Within DFT-HSE06, Na2MnSnS4 (I-4) (remark: doubtful: it relaxed to a cell whose proportions differ from the given one's by over 8%) is found to have an electron effective mass of 0.40 electron masses.
triclinic GaAlP2Te6Se2 (P1, No. 1) was studied in DFT-PBEsol, where its bulk modulus equals 22 GPa.
Within DFT-HSE06, rhombohedral CuBa2O2F (R-3m, No. 166) (-1% biaxial strain in the (0001) plane) is found to have a calculated smallest direct gap of 3.940 eV.
tetragonal CdBeO2 (I-42d, No. 122) was studied in DFT-r2SCAN, where its calculated smallest direct gap equals 1.992 eV.
trigonal Al4YLi (P-3m1, No. 164) was studied in PET-OMat-S (machine-learned potential), where its volume equals 19.4 Å³ per atom.
Within PBEsol+D3(BJ), Na2CdCl4 (Cmmm) (on the lattice of Na2CdBr4) is found to have a static dielectric constant of 6.5.
Within PET-OMAD-S (machine-learned potential), tetragonal Al5TaTi2 (I4/mmm, No. 139) is found to have a volume of 15.6 Å³ per atom.
Within DFT-r2SCAN, monoclinic Sc3K3SeS2Te3 (Cm, No. 8) is found to have a mean distance from Se to its 3 nearest neighbours of 2.784 Å and a mean distance from S to its 3 nearest neighbours of 2.663 Å.
rhombohedral ZnHg2Cd2S5 (R3m, No. 160) was studied in DFT-r2SCAN, where its density equals 5.789 g/cm³, its mean distance to the nearest neighbour equals 2.484 Å, its lattice constant a equals 4.092 Å, its lattice constant c equals 50.53 Å and its mean distance from the S site to its 4 nearest neighbours equals 2.515 Å.
Within PET-OMat-S (machine-learned potential), AgCu2AuSn2 (I4mm) is found to have a volume of 18.7 Å³ per atom.
hexagonal Li2Ni3Ba (P6/mmm, No. 191) was studied in DFT-PBEsol, where its density of states within about 0.2 eV of the Fermi level equals 0.461 states/eV per atom, its shear modulus (Hill average) equals 25.79 GPa, its Young's modulus (Hill average) equals 68.25 GPa, its elastic constant C11 equals 112.5 GPa, its elastic constant C12 equals 51.30 GPa and its elastic constant C13 equals 34.34 GPa.
Within PET-MAD-S 1.6 (machine-learned potential), cubic SrNaP (F-43m, No. 216) is found to have a shear modulus (Hill average) of 20.30 GPa, a Young's modulus (Hill average) of 51.03 GPa, an elastic constant C11 of 71.24 GPa, an elastic constant C12 of 16.84 GPa, an elastic constant C44 of 16.67 GPa and a Poisson's ratio (Hill average) of 0.257.
tetragonal Zr3Mg (I4/mmm, No. 139) (+1.5% biaxial strain in the (001) plane) was studied in DFT-r2SCAN (remark: doubtful), where its mean Fermi velocity equals 2.333 10⁵ m/s.
Within SOGGA11, hexagonal Pd3Mo (P63/mmc, No. 194) is found to have a volume of 15.1 Å³ per atom.
tetragonal Ir2NbAlCa (I-4m2, No. 119) was studied in LDA (VWN), where its density of states within about 0.2 eV of the Fermi level equals 0.825 states/eV per atom.
monoclinic Cd3PbTeSSe2 (Cm, No. 8) was studied in EV93, where its mean electronic relative permittivity equals 6.955 and its long-wavelength refractive index (mean over directions) equals 2.637.
monoclinic MgSnN2 (magnesium tin nitride) (Cm, No. 8) was studied in vdW-DF2 (remark: without LO-TO splitting), where its highest zone-center phonon equals 592 cm⁻¹.
Mg2Pb3S5 (R-3m) (+1% uniaxial strain along [1-100]) was studied in MACE-MPA-0 (machine-learned potential) (remark: without LO-TO splitting), where its highest zone-center phonon equals 326 cm⁻¹.
Within DFT-PBEsol, rhombohedral SnMo3Ti3Ge (R3, No. 146) is found to have a volume of 15.8 Å³ per atom.
Within WC, orthorhombic Al2GaAs3 (Immm, No. 71) is found to have a density of states within about 0.2 eV of the Fermi level of 0.477 states/eV per atom.
tetragonal BiGa2Rh4Nb4Sb (I-4, No. 82) was studied in DFT-PBEsol (remark: without LO-TO splitting), where its highest zone-center phonon equals 251 cm⁻¹.
orthorhombic InScLuF7 (Amm2, No. 38) was studied in DFT-r2SCAN, where its mean distance from Lu to its 7 nearest neighbours equals 2.168 Å.
hexagonal CuCsTe (P-6m2, No. 187) was studied in PET-OMat-S (machine-learned potential), where its volume equals 34.3 Å³ per atom.
Within DFT-HSE06, BeZnSeTe (R3m) is found to have a calculated smallest direct gap of 2.436 eV.
cubic PbSnPd6 (Fm-3m, No. 225) was studied in DFT (LDA), where its volume equals 15.6 Å³ per atom.
rhombohedral ordered Cd0.75Hg0.25Te (R3m, No. 160) (+2.25% uniaxial strain along [1-100]) was studied in PET-OMat-S (machine-learned potential), where its energy relative to the unstrained cell equals 2.126 meV/atom and its uniaxial stress, positive in tension equals 0.855 GPa.
Within r2SCAN+D3(BJ)-ATM, monoclinic SiO2 (silicon(IV) oxide) (P21/c, No. 14) is found to have a volume of 13.6 Å³ per atom. Experimentally, SiO2 (P3121) has a volume of 12.62 Å³/atom (diffraction).
trigonal ordered Sn0.25Si0.75 (P3m1, No. 156) (-2% uniaxial strain along [0001]) was studied in PET-OMat-S (machine-learned potential), where its volume equals 23.6 Å³ per atom.
CsK4CuO2Se (P4/mmm) (-0.75% uniaxial strain along [001]) was studied in DFT-r2SCAN (remark: without LO-TO splitting), where its highest zone-center phonon equals 643 cm⁻¹.
orthorhombic CoFeMn2Ba2P4 (C222, No. 21) was studied in PET-OMAD-S (machine-learned potential), where its lowest optical phonon at the zone centre (negative if imaginary) equals 89.27 cm⁻¹.
Within PET-OMat-S (machine-learned potential), Y2NiZnSi2 (Pmm2) is found to have a lowest optical phonon at the zone centre (negative if imaginary) of 112.2 cm⁻¹.
tetragonal CuAuAl4 (I422, No. 97) was studied in PET-MAD-S 1.6 (machine-learned potential), where its shear modulus (Hill average) equals 34.52 GPa, its Young's modulus (Hill average) equals 94.28 GPa, its elastic constant C11 equals 181.4 GPa, its elastic constant C12 equals 95.48 GPa, its elastic constant C13 equals 81.52 GPa and its elastic constant C33 equals 175.0 GPa.